First-principles data

ScInAl₂O₆ [#164], at 4 GPa
functional: DFT-PBEsol
cell volume per atom: 10.4 A^3/atom

hafnium silicate [#141], +1.5% biaxial strain in the (001) plane
functional: OFR2
cell volume per atom: 10.9 A^3/atom
measured: unstrained HfSiO4 (I41/amd): volume = 10.73 Å³/atom (diffraction)

NbPt [#123]
functional: PET-OMat-S (machine-learned potential)
cell volume per atom: 16.5 A^3/atom

bcc indium
functional: DFT-HSE06
cell volume per atom: 27.0 A^3/atom
measured: In (I4/mmm): volume = 26.02 Å³/atom (diffraction)

MgHgZnTe₃ [#8]
functional: r²SCAN+D3(BJ)
cell volume per atom: 31.9 A^3/atom

beryllium oxide [#136], -1% biaxial strain in the (110) plane
functional: DFT-r2SCAN
cell volume per atom: 7.0 A^3/atom
measured: unstrained BeO (P42/mnm): volume = 6.97 Å³/atom (diffraction)

HfTi₂V₆Mn₃ [#71]
functional: DFT-r2SCAN
cell volume per atom: 13.6 A^3/atom

AgCu₂GaO₄ [#121]
functional: SevenNet-0 (machine-learned potential)
cell volume per atom: 12.1 A^3/atom